DFT results

Li2MgPd2Ge in P3m1 by DFT-r2SCAN -> calculated band gap 0.00 eV
KAcTe2 in Fm-3m by DFT-HSE06 -> calculated least direct gap 1.44 eV
MnBr3 in R3 by r²SCAN+rVV10 -> volume 27.1 Å³ per atom
ordered CaMnSb0.5As1.5 in Pmn21 by r²SCAN+rVV10 -> energy of formation -0.88 eV per atom
CsFeO2 in Ima2 by r²SCAN+U -> largest atomic moment 3.66 μB, lead of parallel spins over the best other order -356 meV per magnetic atom [experiment: CsFeO2 (Pbca): ordered moment 3.9 μB (for Fe, neutron powder diffraction)]
ordered RbMg0.5Cd0.5Br3 in P4/m by an optimally tuned hybrid (PBE-based, with a spin-orbit correction) -> calculated excess of the least direct gap over the band gap, by the optimally tuned hybrid 0.23 eV
CuNiO2 in P3121, compare: mixture by DFT-PBEsol -> volume in PBEsol 9.17 Å³ per atom, formation energy in PBEsol -0.599 eV per atom, largest moment on an atom in PBEsol 1.02 μB
orthorhombic perovskite NdVO3 by a study of an altermagnet's splitting in HSE06 (with r²SCAN+U's k-mesh correction) (remark: from a coarse k-mesh) -> mean altermagnetic splitting in HSE06 0.009 eV
CsZnAs in P63/mmc, temperature: 300, carriers: electrons, doping: 19 by r²SCAN's bands with HSE06's correction to the gap (with spin-orbit coupling) -> calculated band gap with spin-orbit coupling 1.04 eV
NaNbSe2 in P63/mmc by r²SCAN+rVV10 -> calculated least direct gap 1.35 eV
LiYP2Se6 in R3, gap: HSE06, wavelength: 589, thickness: 500 by r²SCAN+D4 with independent particles and HSE06's gap -> electronic permittivity by independent particles 6.28
copper(III) fluoride in R-3 by r²SCAN+rVV10 (remark: the magnetic order is undecided) -> net moment 0.50 μB per atom
Co3Rh in Pm-3m by DFT-r2SCAN -> volume 11.9 Å³ per atom
Lu2MgTiO6 in P21/c by the Bethe-Salpeter equation (on r²SCAN's bands) -> binding energy of the lowest singlet exciton by the Bethe-Salpeter equation 1.071 eV, height of the first bright exciton above the lowest singlet 0.000 meV, separation of the lowest singlet from the first that isn't dark 0.000 meV, total oscillator strength of the first bright exciton 0.26 per nm³, best-polarised oscillator strength of the first bright exciton 0.8 per nm³, height of the lowest singlet exciton above the lowest triplet 200.2 meV
CsCuF6 in R-3 by DFT-HSE06 -> volume 18.0 Å³ per atom
Te in Cmmm by DFT-PBE -> energy of formation 0.10 eV per atom [experiment: Te (amorphous): formation enthalpy 2.7 kcal/mol (298 K, amorphous precipitate)]